r2SCAN+D4 run on Bi1 Br6 Na2 Tl1 (R3) (remark: doubtful: it includes the strain energy of another functional's geometry) finished: ΔH_f = -1.4 eV/atom
PBEsol run on Nb1 O3 Sr1 (Imma) finished: ΔH_f = -2.9 eV/atom
HSE06 run on Mo4 Nb1 Si1 (Amm2) finished: ΔH_f = -0.1 eV/atom
SOGGA run on Cu1 Ga3 Sb2 Te2 (P-4m2) finished: calculated electronic band gap = 0.0 eV
WC run on In2NAs (Pmc21) finished: density of states N(E) averaged over approximately E_F ± 0.2 eV = 0.071 states/eV per atom
OFR2 run on β-zirconium monosilicide finished: density of states N(E) averaged over approximately E_F ± 0.2 eV = 0.282 states/eV per atom
AM05 run on Li1 N1 O1 Ti1 (Pmmn) finished: V/N = 9 Å³ per atom
HSE06 run on Pb2 S2 Te3 Zn3 (R3m) finished: m_e* = 0.57 m0
r2SCAN-L run on Hf1 P4 Zr3 (Pm-3m) finished: density of states N(E) averaged over approximately E_F ± 0.2 eV = 0.425 states/eV per atom
rMGGAC run on Ta2O5 (Cmmm) finished: calculated electronic band gap = 2.8 eV [experiment: Ta2O5 (phase not stated): band gap 4.0 eV (n-type)]
r2SCAN+rVV10 run on Fe1 In1 Rh2 (P4/mmm), -4.5% axial strain in the [100] direction finished: magnetic moment = 1.1 μB per atom
LDA run on Hf3 Se6 Ta1 Te2 (P2/m) finished: density of states N(E) averaged over approximately E_F ± 0.4 eV = 0.312 states/eV per atom
MACE-MPA-0 (machine-learned potential) run on ScTiP2 (R-3m), at 5 GPa (remark: without LO-TO splitting) finished: maximum zone-center phonon frequency (no LO-TO splitting) = 377 cm⁻¹
HSE12s run on Re1 Ta2 V3 (R-3m) (remark: without LO-TO splitting) finished: maximum zone-center phonon frequency (no LO-TO splitting) = 432 cm⁻¹
PBEsol run on Ba2 O6 Ru1 Sc1 (Fm-3m) (remark: not the ground state) finished: ΔH_f = -2.6 eV/atom
r2SCAN+D3(BJ) run on 4Hb-TaS2 (P63/mmc), -1% biaxial strain in the (0001) plane finished: V/N = 19 Å³ per atom [experiment: unstrained TaS2 (Fmm2): volume 35.06 Å³/atom (diffraction)]
HSE06 run on Ga1 Ge2 Sb1 (I-42d) (remark: doubtful) finished: calculated direct band gap = 0.298 eV
vdW-DF2 run on hexagonal close-packed aluminium finished: V/N = 18 Å³ per atom [experiment: Al (Fm-3m): volume 16.41 Å³/atom (diffraction)]
HSE06 run on Al2 Nb1 Rh3 (P4/mmm) finished: density of states N(E) averaged over approximately E_F ± 0.2 eV = 0.256 states/eV per atom, Hill shear modulus = 120.7 GPa, Hill-averaged Young's modulus = 308.5 GPa, C11 = 395.5 GPa, C12 = 151.2 GPa, C13 = 149.7 GPa
PBEsol run on Au1 Ga1 Hg1 Y1 (F-43m) finished: polycrystalline Poisson's ratio ν (Hill average) = 0.414, v_L (polycrystal) = 3.132 km s⁻¹, v_t (polycrystal) = 1.199 km s⁻¹, Debye temperature from elastic wave velocities = 149.0 K
PBEsol+SOC run on Ca1 Cs2 I4 (I4/mmm) (remark: doubtful) finished: direction-averaged hole mass m_h (harmonic mean) = 2.299 m0
SevenNet-l3i5 (machine-learned potential) run on Cd3 S1 Se4 Zn2 (R3m) finished: ΔH_f = -0.7 eV/atom
r2SCAN run on KNa2Ag3SbP (R3m) finished: m_e* = 0.26 m0
r2SCAN run on CaTlO6Br (P312) (remark: without LO-TO splitting) finished: maximum zone-center phonon frequency (no LO-TO splitting) = 640 cm⁻¹
PET-OMat-S (machine-learned potential) run on In5 Mg2 Ni4 Sn1 (P-42m) finished: compression modulus = 72 GPa
r2SCAN+rVV10 run on Br6 Pb1 Rb1 Tl1 (P312), -0.75% (11-20) biaxial strain finished: V/N = 38 Å³ per atom
PBEsol run on MnCoNiZn (F-43m) finished: V/N = 11 Å³ per atom
r2SCAN run on Ba2 F2 Hg1 Te2 (P-4m2) finished: lowest zone-centre optic mode frequency (negative when imaginary) = 38.00 cm⁻¹
AM05 run on Ba1 Cd1 Pt4 (F-43m), +2% (001) biaxial strain finished: density of states N(E) averaged over approximately E_F ± 0.2 eV = 0.758 states/eV per atom, strain energy per atom = 8.169 meV per atom, direction-averaged in-plane stress σ_ip (positive for tension) = 3.378 GPa
LDA run on MgCd2Zn2Te5 (R3m) (remark: doubtful: it includes the strain energy of another functional's geometry) finished: ΔH_f = -0.4 eV/atom
PBEsol run on Al1 Ba2 Zn1 (P4/mmm) finished: Debye temperature from elastic wave velocities = 198.9 K
LDA run on Al3 Bi2 In1 Sb2 (Fmm2) (remark: doubtful: it includes the strain energy of another functional's geometry) finished: ΔH_f = 0.0 eV/atom